Calculated properties

Al2InP3 in Pmm2, orthorhombic, -3.6% biaxial strain in the (010) plane; PBE+D3(BJ); theoretical minimum direct band gap: 1.016 eV
rhombohedral antimony, +1.2% uniaxial strain along [0001]; PBE; mean atomic volume: 31.8 Å^3/atom; vs experiment: unstrained Sb (R-3m): volume 30.21 Å³/atom (299 K, diffraction)
Ga2InO6Sc in R3, rhombohedral, +2.25% biaxial strain in the (0001) plane; MACE-MPA-0 (machine-learned potential); energy relative to the unstrained structure: 12.15 meV/atom; avg. in-plane stress (+ = tension): 7.533 GPa
Cd2SSe in R3m, rhombohedral; PBE; lowest optical phonon frequency at Γ (imaginary shown as negative): 27.22 cm^-1
CaZnC2O6 in R-3; HSE06@PBE; theoretical minimum direct band gap: 7.210 eV
Ag2Cu7Pt3 in P-4m2, tetragonal; AM05; density of electronic states g(E) within roughly 0.4 eV on either side of the Fermi level: 0.399 states/eV per atom
BaCd4Sb4Sr in P2/m, monoclinic; PBE; lowest optical phonon frequency at Γ (imaginary shown as negative): 40.43 cm^-1
Fe5Ni2 in C2/m, +2.4% biaxial strain in the (001) plane; PBE; density of electronic states g(E) within roughly 0.2 eV on either side of the Fermi level: 1.019 states/eV per atom; electron spin polarization in an energy window around E_F: -58.00 %; highest spin moment of any atom: 2.691 μB; avg. in-plane stress (+ = tension): 7.307 GPa
SrCaHf2O6 in P4/mmm; WC; theoretical energy gap: 3.56 eV
MoW in Cmme, orthorhombic; PBE; lowest optical phonon frequency at Γ (imaginary shown as negative): 101.7 cm^-1
Ga2MgP2 in P63/mmc, hexagonal; PBE; second-order elastic constant C33: 134.9 GPa; second-order elastic constant C44: 33.10 GPa; Poisson's ratio (Voigt–Reuss–Hill average): 0.243; longitudinal wave speed c_L in a polycrystal: 5.702 km/s; v_t (polycrystal): 3.323 km/s; Debye temperature Θ_D from the average sound velocity: 406.4 K
zinc metastannate (ZnSnO3) in R3m, rhombohedral, +2.4% biaxial strain in the (0001) plane; LDA (remark: doubtful: the gap is so narrow that the bands may be crossed or inverted); theoretical energy gap: 0.13 eV; vs experiment: ZnSnO3 (phase not stated): band gap 3.5 eV (1e+20 carriers per cm³)
MgMnSe2 in P-4m2, tetragonal; r2SCAN; mean atomic volume: 25.6 Å^3/atom
AlN4Sc3 in Pm, monoclinic; r2SCAN; mean distance d_avg of the 4 nearest atoms from the Sc site: 2.131 Å
Ge7Si in R3, +2.25% shear strain between [0001] and [1-100]; GFN1-xTB (tight binding); density of electronic states g(E) within roughly 0.2 eV on either side of the Fermi level: 0.144 states/eV per atom; energy relative to the unstrained structure: 1.390 meV/atom; shearing stress (τ): 0.895 GPa
Zn2NBr in Pnma, +2.4% biaxial strain in the (100) plane, other dimensions held; PBE; energy relative to the unstrained structure: 7.883 meV/atom; avg. in-plane stress (+ = tension): 2.705 GPa
HfPtSe4 in P2/m; PBE+D3(BJ); shortest bond length from Pt to its first coordination sphere: 2.546 Å; d_max from Pt to its first coordination shell: 2.581 Å
MgPb4S3Se2 in Cm; HSE06@PBE; theoretical energy gap: 1.07 eV
Hg4Se4SnTe in R3m, rhombohedral; PBEsol; mean atomic volume: 24.3 Å^3/atom
AuScTe2 in P-3m1; LDA; heat of formation: -0.70 eV/atom
SiO2 in P6222, +0.5% uniaxial strain along [1-100]; r2SCAN; unit-cell parameter a: 5.080 Å; unit-cell parameter c: 5.530 Å; D_calc: 2.429 g/cm³; nearest-neighbor distance averaged over all atoms: 1.609 Å; shortest bond length from O to its first coordination sphere: 1.609 Å; d_max from O to its first coordination shell: 1.610 Å; vs experiment: unstrained SiO2 (β-quartz, P6222): a = 4.999, c = 5.459 Å, density 2.53 g/cm³
AlLa2O6Ru in P4/mmm, tetragonal; WC; density of electronic states g(E) within roughly 0.2 eV on either side of the Fermi level: 0.347 states/eV per atom
LaIr3 in R-3m, +1.6% biaxial strain in the (0001) plane, other dimensions held; optB88-vdW (remark: doubtful: the average over energy may be far from the value at the Fermi level itself, and can even change the other way); density of electronic states g(E) within roughly 0.4 eV on either side of the Fermi level: 0.866 states/eV per atom
Na2O3Sn2 in R-3m, rhombohedral; LDA; mean atomic volume: 16.9 Å^3/atom
Mg3O5Zn2 in C2/m, monoclinic; PBE (remark: doubtful); m_h* (harmonic average over directions): 0.996 m_e
AuFePt2 in P4/mmm, tetragonal; rSCAN (remark: not the ground state); density of electronic states g(E) within roughly 0.2 eV on either side of the Fermi level: 0.634 states/eV per atom; Fermi velocity averaged over the Fermi surface: 3.995 10⁵ m/s; electron spin polarization in an energy window around E_F: -58.73 %; highest spin moment of any atom: 3.419 μB
anhydrite II (calcium sulfate), -4.5% biaxial strain in the (010) plane, other dimensions held; HSE06@PBE; theoretical energy gap: 8.61 eV
Si3Sn in R3m, rhombohedral, +4.5% biaxial strain in the (0001) plane; SevenNet-0 (machine-learned potential); energy relative to the unstrained structure: 32.60 meV/atom; avg. in-plane stress (+ = tension): 4.608 GPa
HfNbO4 in Cmmm, orthorhombic, at 8 GPa; PW91; mean atomic volume: 12.0 Å^3/atom
Ga2AlAs3 in I-4m2; GW (G0W0@PBE); theoretical energy gap: 1.71 eV
LiInO2 in P4/nmm, +0.75% biaxial strain in the (001) plane; HSE06@PBE; theoretical minimum direct band gap: 2.692 eV
LaOCl in P4/nmm, on the lattice of YOCl; PBE; nearest-neighbor distance averaged over all atoms: 2.543 Å; mean distance d_avg of the 4 nearest atoms from the La site: 2.322 Å